DFT results

Crystal, Space group, Functional, Volume per atom [Å3/atom], lab value
Ti2SiN, R-3m, HSE, 12.3, -
Bi2Ge2O7, "C2/m, #12", MACE-MPA-0 (machine-learned potential), 15.5, -
SmAu2Si2, I4/mmm, r²SCAN, 19.1, -
Sn4C2AsSe, "Amm2, #38", SevenNet-0 (machine-learned potential), 19.6, -
Cs3NaS2, "P-4m2, #115", BEEF-vdW, 42.7, -
RhPdAs, P-62m, r²SCAN, 14.9, -
Nb2Pd4InGa, Pmmm, GGA-PBEsol, 15.7, -
TaNb2Mo3, P2/m, GGA-PBEsol, 16.3, -
Ag4Au4Al, "Cm, #8", r²SCAN, 17.1, -
Te2As2S, C2/m, SCAN+rVV10, 25.4, -
α-PbO2-type SnO2, Pbcn, r²SCAN, 11.9, SnO2 (P42/mnm): volume = 11.92 Å³/atom (diffraction)
YPd7Si2, "I4/mmm, #139", r²SCAN, 16.0, -
Nb2WS6, "C2/m, #12", rVV10, 19.9, -
MgGa2Te4, "C2, #5", HSE, 32.6, -
Fr2NaAlCl6, Fm-3m, HSE, 28.6, -
La2Fe2CoPtB4, C222, HSE, 14.0, -
Ti2Co3Cu3, "Fmmm, #69", r²SCAN, 11.7, -
SrY4Pt4, "C2/m, #12", r²SCAN, 25.6, -
NbRuNiAl, "F-43m, #216", PET-OMat-S (machine-learned potential), 14.3, -
Zr3Mn3Ir3SiGe2, "Imm2, #44", GGA-PBEsol, 14.4, -
Ca2Y4HfTiP8, "C2/m, #12", r²SCAN, 21.4, -
Zr3Co4Si4, "Immm, #71", MACE-MPA-0 (machine-learned potential), 14.3, -
Hf2NiC, "Cmcm, #63", r²SCAN, 14.4, -
Mo2Re2S5Te2Se, "Pm, #6", rVV10, 20.6, -
GaScO3, R3c, MACE-MPA-0 (machine-learned potential), 11.0, -
Mg6SSe5, "C2/m, #12", GGA-PBEsol, 19.8, -
PtCo2NiIrAl5, Cm, MACE-MPA-0 (machine-learned potential), 12.8, -
PdFe4Ni2, P-1, r²SCAN, 12.1, -
PtAu5, "Cmmm, #65", r2SCAN+SOC, 17.0, -
Ga2VPO8, "P-4, #81", r²SCAN, 16.6, -
In6Al3GaP2As8, "C2, #5", HSE, 25.4, -
Cu2GeTe3, "Cm, #8", r²SCAN, 26.8, -